DFT results

Calculations on 2H-TaS2 (P63/mmc, No. 194) with optB88-vdW yield a density of states within about 0.2 eV of the Fermi level of 0.779 states/eV per atom. Calculations on B20 CoSi (P213, No. 198) with PBEsol yield a volume of 10.6 Å³ per atom. In experiments on YHg (Pm-3m), a = 3.682 Å (diffraction). Calculations on YHg (Pm-3m, No. 221) with PBEsol yield a density of 9.761 g/cm³, a mean distance to the nearest neighbour of 3.174 Å, a lattice constant a of 3.666 Å and a mean distance from the Hg site to its 8 nearest neighbours of 3.174 Å. With MEAM (force field), we obtain for FePd (R-3m, No. 166) a lowest optical phonon at the zone centre (negative if imaginary) of 90.83 cm⁻¹. Calculations on La2NiTiO6 (P4/mmm, No. 123) (at 6 GPa) with PBE+U yield a net magnetic moment of 0.20 μB per atom. Calculations on Ni6ZnO8 (P-1, No. 2) with PBE+U yield a lattice constant a of 6.499 Å, a lattice constant b of 6.505 Å and a lattice constant c of 6.512 Å. Calculations on Hf2ZrTiO8 (I-42m, No. 121) with PBEsol yield a volume of 10.7 Å³ per atom. Calculations on Ta3Mo5 (Pmmm) with MS2 yield a formation energy of -0.12 eV per atom. Calculations on Ag2Cd (Immm, No. 71) ((001) in-plane biaxial strain of -2.4%) with PBE yield a lattice constant a of 2.975 Å, a lattice constant b of 4.042 Å, a lattice constant c of 9.257 Å, a density of 9.791 g/cm³, a mean distance to the nearest neighbour of 2.937 Å and a shortest distance from Cd to its first shell of neighbours of 2.954 Å. With PW91, we obtain for LaMn2Li3 (P6/mmm, No. 191) (uniaxially strained by +1.2% along [1-100]) a net magnetic moment of 0.00 μB per atom. Measurements on unstrained SrF2 (Fm-3m) find a volume of 15.54 Å³/atom (diffraction). With WC, we obtain for cubic SrF2 (Fm-3m, No. 225) ((110) in-plane biaxial strain of -0.5%) a volume of 15.7 Å³ per atom. Calculations on MnFeNi (Cm, No. 8) with PBE yield a formation energy of 0.04 eV per atom. With MACE-MPA-0 (machine-learned potential), we obtain for In3GaTe4 (I422) a lowest optical phonon at the zone centre (negative if imaginary) of -30.52 cm⁻¹. Calculations on CdZnSeTe (Pmm2, No. 25) ((100) in-plane biaxial strain of -1.6%) with Stillinger-Weber (force field) yield an energy relative to the unstrained cell of 4.081 meV/atom and a mean in-plane stress, positive in tension of -1.481 GPa. Calculations on Ba2SnTiO6 (Pmm2, No. 25) with r2SCAN yield a lattice constant a of 4.068 Å, a lattice constant b of 8.096 Å, a lattice constant c of 4.120 Å, a density of 6.573 g/cm³ and a mean distance to the nearest neighbour of 2.140 Å. With HSE06@PBE, we obtain for BaMgC2O6 (R-3m) a calculated band gap of 6.17 eV.